Computed values

According to PBE, orthorhombic ScLaO3(100) surface (space group Pnma, orthorhombic) (11.5 Å thin film) has a theoretical smallest direct gap of 3.819 eV. Experiment gives bulk ScLaO3 (Pnma) a band gap of 6.0 eV (onset of optical conductivity).

At the PBE level, the (010) surface of MgCd4STe4 (space group Cm) (4.6 Å film) shows an electron affinity of 3.5 eV.